Computed values

In the lab, SnS (Pnma) shows a smallest direct gap of 1.3 eV (alpha-SnS, orthorhombic Pnma, single crystal, 300 K, spectroscopic ellipsometry). When herzenbergite (SnS) is calculated with r2SCAN+rVV10, the calculated least direct gap is 1.26 eV.

We ran HSE06 on Na3GaH6 in Cc, No. 9 and found that its calculated least direct gap is 4.87 eV.